PBEsol run on CdSb-type zinc monoantimonide finished: longitudinal sound velocity = 3.89 km/s, shear wave velocity = 2.20 km/s, Debye characteristic temperature = 253 K [experiment: longitudinal speed of sound 3.912 km/s (300 K, Hill average of the ultrasonic elastic constants of Balazyuk et al.), transverse speed of sound 2.206 km/s (polycrystal, 295 K, ultrasonic pulse-echo), Debye temperature 248 K (orthorhombic ZnSb, single crystal, calorimetric, heat capacity)]
vdW-DF-cx run on zinc tungstate (ZnWO4) [P2/c] finished: longitudinal sound velocity = 5.39 km/s, shear wave velocity = 2.65 km/s, Debye characteristic temperature = 396 K
LAK run on TlSe-type thallium indium ditelluride finished: longitudinal sound velocity = 2.36 km/s, shear wave velocity = 1.29 km/s, Debye characteristic temperature = 126 K [experiment: Debye temperature 148 K (TlSe type)]
revTPSS run on fluorite-type cobalt disilicide [Fm-3m] finished: longitudinal sound velocity = 7.62 km/s, shear wave velocity = 3.73 km/s, Debye characteristic temperature = 536 K [experiment: Debye temperature 520 K (calorimetric, low-temperature specific heat)]
optB86b-vdW run on TiRh3 [Pm-3m] finished: longitudinal sound velocity = 6.36 km/s, shear wave velocity = 3.59 km/s, Debye characteristic temperature = 489 K [experiment: Debye temperature 526 K (calorimetric)]
r2SCAN+D3 run on beta-pyrochlore KOs2O6 finished: longitudinal sound velocity = 5.92 km/s, shear wave velocity = 3.47 km/s, Debye characteristic temperature = 473 K [experiment: Debye temperature 280 K (β-pyrochlore)]
r2SCAN run on perovskite potassium tantalate finished: longitudinal sound velocity = 7.49 km/s, shear wave velocity = 4.41 km/s, Debye characteristic temperature = 618 K [experiment: Debye temperature 311 K (single crystal)]
r2SCAN+D3 run on A7 antimony finished: longitudinal sound velocity = 3.45 km/s, shear wave velocity = 2.10 km/s, Debye characteristic temperature = 209 K [experiment: longitudinal speed of sound 3140 m/s (α-As type), transverse speed of sound 1800 m/s (295 K), Debye temperature 207 K (calorimetric)]
BEEF-vdW run on zinc-blende gallium arsenide finished: longitudinal sound velocity = 4.67 km/s, shear wave velocity = 2.81 km/s, Debye characteristic temperature = 318 K [experiment: longitudinal speed of sound 5.12 km/s, transverse speed of sound 3.35 km/s (single crystal, 300 K, piezoelectrically active shear mode), Debye temperature 344 K (0 K)]
SCAN run on marcasite-type chromium diantimonide finished: longitudinal sound velocity = 4.31 km/s, shear wave velocity = 2.53 km/s, Debye characteristic temperature = 292 K [experiment: Debye temperature 290 K (marcasite/loellingite type, 90 K, calorimetric, maximum of the temperature-dependent Debye temperature)]
optB88-vdW run on EuIr2Si2 [I4/mmm] finished: longitudinal sound velocity = 4.82 km/s, shear wave velocity = 2.87 km/s, Debye characteristic temperature = 364 K [experiment: Debye temperature 270 K (single crystal, calorimetric, low-temperature specific heat)]
PBE+D3 run on europium oxysulfate (Eu2O2(SO4)) [C2/c] finished: longitudinal sound velocity = 5.05 km/s, shear wave velocity = 2.55 km/s, Debye characteristic temperature = 365 K [experiment: Debye temperature 360 K (powder, calorimetric, common value for Y, La, Eu compounds, ±50 K)]